DFT results

KAg₂PSe₄ (100) (I4̄2m), 3.4 Å slab
functional: r²SCAN
calculated smallest direct gap: 2.392 eV

MgIn₂Po₄ (101) (I4̄2m), 17.1 Å slab
functional: GGA-PBEsol
calculated smallest direct gap: 0.409 eV

In₂Ga₄As₃Sb₃ (101̄0) (P31m), 19.1 Å slab
functional: HSE
calculated smallest direct gap: 0.868 eV

KAlS₂ (C2/c)
functional: HSE
calculated smallest direct gap: 4.518 eV

SnTeS4 (P2/m), sheet, 2 layers
functional: HSE12s
calculated smallest direct gap: 1.580 eV

HgSnS (P3m1), (11-20) surface, 3.9 Å film
functional: HSE12
calculated smallest direct gap: 2.103 eV

Sn₂HfSiO₆ (R3), 2D slab, 3 layers thick
functional: HSEsol
calculated smallest direct gap: 3.911 eV

ordered In₀.₈Ga₀.₂N (100) (Imm2), 3.4 Å slab
functional: SOGGA
calculated smallest direct gap: 1.612 eV
expt.: In0.8Ga0.2N (alloy, P63mc): band gap = 0.98 eV (film, 10 K, photoluminescence)

La₂NSeF (110) (C2/m), 11.4 Å slab
functional: HISS
calculated smallest direct gap: 3.406 eV

MgZrN₂ (I4₁/amd)
functional: HISS
calculated smallest direct gap: 2.171 eV

BeGeSb2 (I-42d), (110) surface, 4.1 Å film
functional: MS-B86bl
calculated smallest direct gap: 0.980 eV

Cs₂AgCl₇ (010) (I4/mmm), 15.1 Å slab
functional: GGA-PBEsol
calculated smallest direct gap: 0.928 eV

HfO₂ (100) (P4₂/nmc), 8.9 Å slab
functional: r²SCAN
remark: doubtful: the cell's symmetry or starting geometry may have kept it from a lower structure
calculated smallest direct gap: 3.839 eV
expt.: bulk HfO2 (phase not stated): smallest direct gap = 5.9 eV

RbBi₂Br₇ (010) (P1̄), 9.1 Å slab
functional: HISS
calculated smallest direct gap: 4.096 eV

ZrGeO₄ (110) (I4₁/amd), 4.7 Å slab
functional: HSE
calculated smallest direct gap: 5.120 eV

YS₂ (001) (P2₁/c), 7.7 Å slab
functional: HSE
calculated smallest direct gap: 2.969 eV

SnZnS2 (P63mc), sheet, 1 layer
functional: HSE
calculated smallest direct gap: 1.888 eV

MgZn₂O₃ (P3̄m1)
functional: optB88-vdW
calculated smallest direct gap: 2.119 eV
expt.: MgZn2O3 (alloy, P63mc): band gap = 3.99 eV (film, optical transmission)

TlInF3 (I4/mmm)
functional: HSEsol
calculated smallest direct gap: 4.247 eV

KCNSe (010) (P2₁/c), 3.7 Å slab
functional: HSE12
calculated smallest direct gap: 4.760 eV

BaScAgS₂Se (110) (Cmcm), 7.7 Å slab
functional: HISS
calculated smallest direct gap: 3.268 eV

PbSnSSe (101̄0) (R3̄m), 3.6 Å slab
functional: rSCAN
calculated smallest direct gap: 1.121 eV

In₂GaAlTe₄ (100) (I4̄2m), 8.3 Å slab
functional: HSE
calculated smallest direct gap: 1.059 eV

CsRbLa₂O₄ (P6̄m2)
functional: HSE
calculated smallest direct gap: 4.481 eV

SrH₂PbO₂Br₂ (010) (Cm), 8.1 Å slab
functional: sX-LDA
calculated smallest direct gap: 3.961 eV

ZrS₂ (R3̄m), 2D slab, 3 layers thick
functional: HISS
calculated smallest direct gap: 3.071 eV

ordered PbS₀.₅Se₀.₅ (110) (P4/nmm), 12.3 Å slab
functional: HSE03
calculated smallest direct gap: 1.755 eV
expt.: bulk PbS0.5Se0.5 (alloy, Fm-3m): band gap = 0.33 eV (300 K)

AuInTe₂ (Pccm)
functional: GW (G0W0 from r2SCAN)
calculated smallest direct gap: 1.709 eV

YScCSe (P63mc), (11-20) surface, 9.0 Å film
functional: GGA-PBEsol
calculated smallest direct gap: 0.316 eV

LiGaO₂ (I4̄2d)
functional: GGA-PBEsol
calculated smallest direct gap: 3.241 eV
expt.: LiGaO2 (Pna21): band gap = 5.2 eV

BaInTaO5 (C2/c)
functional: HSE
calculated smallest direct gap: 4.279 eV

ordered SrS₀.₈Se₀.₂ (100) (C2/m), 18.4 Å slab
functional: HSE
calculated smallest direct gap: 1.637 eV